First-principles data

[DFT-r2SCAN] Ca3BaB16O28 in Pm: mean atomic volume = 8 A^3/atom
[DFT-r2SCAN] Pt4Sb5As3 in R3: mean atomic volume = 21 A^3/atom
[DFT-PBE] ZnBaGe in P6_3/mmc: mean atomic volume = 28 A^3/atom [expt.: volume 27.68 Å³/atom (diffraction)]
[r2SCAN+U] Fe2CuLi7O10 in C2/m: mean atomic volume = 8 A^3/atom
[DFT-PBE] Ni5Ce in P6/mmm: mean atomic volume = 14 A^3/atom [expt.: volume 13.72 Å³/atom (diffraction)]
[DFT-r2SCAN] CaN2 in I4/mmm: mean atomic volume = 13 A^3/atom
[r2SCAN+U] MnCrF6 in C2/c: mean atomic volume = 17 A^3/atom
[r2SCAN+U] Pd12Mn6Na5O36 in Cm: mean atomic volume = 13 A^3/atom
[DFT-PBE] TaCoO4 in I4_1md: mean atomic volume = 10 A^3/atom
[DFT-r2SCAN] ZnRu2Ti in Fm-3m: mean atomic volume = 14 A^3/atom
[DFT-r2SCAN] GaTiOs2 in Fm-3m: mean atomic volume = 14 A^3/atom
[r2SCAN+U] lanarkite-type MoPb2O5: mean atomic volume = 17 A^3/atom [expt.: volume 16.98 Å³/atom (diffraction)]
[DFT-r2SCAN] Al3Ni4Si in Im-3m: mean atomic volume = 11 A^3/atom
[DFT-r2SCAN] Pb3CdCa5 in P6_3/mcm: mean atomic volume = 30 A^3/atom
[DFT-r2SCAN] MoCaO4 in Cmcm: mean atomic volume = 15 A^3/atom [expt.: MoCaO4 (I41/a): volume 12.99 Å³/atom (298 K, diffraction)]
[DFT-PBE] AuCsI2Cl in I4/mmm: mean atomic volume = 41 A^3/atom
[r2SCAN+U] Mn4Rb3F12 in P4/mmm: mean atomic volume = 15 A^3/atom
[DFT-r2SCAN] Ca2PdAu in Fm-3m: mean atomic volume = 23 A^3/atom
[DFT-r2SCAN] Sc4Hf3O12 in R3: mean atomic volume = 12 A^3/atom
[DFT-r2SCAN] NiTa6Ge in Pm-3, NSP calculation: mean atomic volume = 17 A^3/atom
[DFT-PBE] HfNa2O3 in P6_3/mcm: mean atomic volume = 13 A^3/atom
[DFT-r2SCAN] VPbCsO4 in Pnma: mean atomic volume = 18 A^3/atom
[DFT-r2SCAN] ZnIr2Hf in Fm-3m: mean atomic volume = 15 A^3/atom
[DFT-PBE] NbK3Se4 in Cmc2_1: mean atomic volume = 34 A^3/atom
[r2SCAN+rVV10] Cs2AsBrCl4 in Cm: mean atomic volume = 34 A^3/atom
[r2SCAN+rVV10] YI9 in R-3c: mean atomic volume = 45 A^3/atom
[DFT-r2SCAN] Pd3Li13 in P4/mmm: mean atomic volume = 16 A^3/atom
[DFT-PBE] Ag3O4 in Pm-3n: mean atomic volume = 14 A^3/atom [expt.: Ag3O4 (P21/c): volume 12.84 Å³/atom (diffraction)]
[DFT-r2SCAN] Co5O9 in Immm: mean atomic volume = 9 A^3/atom
[DFT-HSE06] BaBi2Ta2O9 in I4/mmm: mean atomic volume = 14 A^3/atom [expt.: volume 14.09 Å³/atom (diffraction)]
[DFT-r2SCAN] Ag15Mn2O3 in P-3m1: mean atomic volume = 16 A^3/atom
[r2SCAN+rVV10] TlSbS2 in R-3m: mean atomic volume = 25 A^3/atom [expt.: TlSbS2 (P-1): volume 26.66 Å³/atom (diffraction)]